{"formula": "PtTe", "sg": "#131", "xc": "r2SCAN", "elastic shear modulus [GPa]": 17, "E [GPa]": 49}
{"formula": "CaW2O6", "sg": "#62", "xc": "HSE06", "computed VBM–CBM gap [eV]": 0.0}
{"formula": "cubic spinel trigermanium tetranitride", "xc": "r2SCAN", "remark": "without LO-TO splitting", "ω_max(Γ) [cm^-1]": 853, "measured": "highest zone-centre phonon = 856 cm⁻¹ (powder, Raman spectroscopy)"}
{"formula": "HgGaSbTe", "sg": "R3m", "case": "temperature: 300, mass of: Hg, mass: 112.4", "xc": "Boltzmann equation in r²SCAN+rVV10, with Hg's mass set to 112.4", "remark": "without scattering by electrons", "average lattice thermal conductivity at room temperature (BTE, r2SCAN) with the atomic mass of one element changed [W m⁻¹ K⁻¹]": 2.17, "lattice thermal conductivity along the most conductive direction at room temperature (BTE, r2SCAN, atomic mass of one element changed) [W m⁻¹ K⁻¹]": 2.42, "lattice thermal conductivity along the least conductive direction at room temperature (BTE, r2SCAN, one element's atomic mass modified) [W m⁻¹ K⁻¹]": 1.67, "ratio of κph along the most conductive direction to that along the least conductive at room temperature with one element assigned a different mass (Boltzmann transport, r²SCAN meta-GGA)": 1.45, "mean phonon thermal conductivity of the isotopically pure crystal at room temperature from the Boltzmann transport equation in r2SCAN, with the mass of one element altered [W m⁻¹ K⁻¹]": 2.18, "BTE-calculated LTC along the a axis at room temperature using r2SCAN with one element assigned a different mass [W m⁻¹ K⁻¹]": 2.42}
{"formula": "LaCoGe3", "sg": "#107", "xc": "r²SCAN+rVV10", "volume per atom [Å^3/atom]": 18, "measured": "volume = 18.67 Å³/atom (diffraction)"}
{"formula": "LuNiO3", "sg": "Pnma", "xc": "r2SCAN", "magnetic moment per atom [μ_B/atom]": 0.2}
{"formula": "wolframite-type ScTaO4", "sg": "P2/c", "xc": "the Bethe-Salpeter equation (on r²SCAN's bands)", "S1 exciton binding energy (BSE) [eV]": 0.868, "ΔEST [meV]": 106.3, "offset above S1 of the lowest singlet exciton that is not optically dark [meV]": 112, "first bright exciton energy above S1 [meV]": 176}
{"formula": "MgZn3O4", "sg": "#8", "xc": "r2SCAN", "crystal density [g/cm³]": 4.99, "energy relative to competing phases [meV atom⁻¹]": 25, "cohesive energy [eV per atom]": 4.11}
{"formula": "dibismuth tritelluride", "sg": "#62", "xc": "HSE06+D3", "magnetic moment per atom [μ_B/atom]": 0.0}
{"formula": "Rb2SnO2", "sg": "#2", "xc": "HSE06 with spin-orbit coupling", "conduction-band density of states mass md* on the n-type side [m_0]": 0.89, "computed difference between the lowest direct and fundamental band gaps (E_dir − Eg) [eV]": 0.00}
{"formula": "PZT 40/60", "sg": "#35", "xc": "r2SCAN", "bulk modulus K [GPa]": 102}
{"formula": "Pd4GeSb", "sg": "#62", "case": "(011) face", "xc": "r2SCAN", "surface energy γ [J/m²]": 1.0}
{"formula": "La2SbO", "sg": "#129", "case": "(001) face", "xc": "r2SCAN", "workfunction [eV]": 1.8}
{"formula": "L21 Ni2VAl", "xc": "r2SCAN", "reflectance contrast between polarisations at 633 nm [points]": 0, "⟨ε2^inter⟩ (λ = 800–2500 nm)": 31.2, "volume-normalized absorption cross-section of a small spherical particle in water, averaged over λ = 700–1350 nm [μm² per μm³]": 6.2, "volume-normalized absorption cross-section of a small spherical particle in water, averaged over λ = 400–700 nm [μm² per μm³]": 7.7}
{"formula": "TiGeO4", "sg": "Cmmm", "xc": "HSE06", "a-axis lattice thermal conductivity at room temperature (BTE, HSE06) [W m⁻¹ K⁻¹]": 14.15, "BTE-calculated LTC along the b axis at room temperature using HSE06 [W m⁻¹ K⁻¹]": 16.13, "HSE06 κph(300 K) along the crystallographic c axis from the Peierls–Boltzmann equation [W m⁻¹ K⁻¹]": 26.87, "phonon mean free path at 50% cumulative lattice thermal conductivity at room temperature (BTE, HSE06) [nm]": 25.2, "direction-averaged LTC in the isotopically pure limit at room temperature (phonon BTE at the HSE06 level) [W m⁻¹ K⁻¹]": 19.34, "proportion of heat-carrying phonon scattering due to 4-phonon interactions at room temperature (Peierls-Boltzmann equation, HSE06 hybrid functional) [%]": 6.8}
{"formula": "β-gallium oxide hydroxide", "xc": "derived from AMSET without the carriers' screening of phonons (r²SCAN's bands fitted to HSE06's, with spin-orbit coupling), and from the phonons' Boltzmann equation (r²SCAN)", "peak n-type ZT at 600 K with the lattice thermal conductivity scaled from 300 K": 0.0167}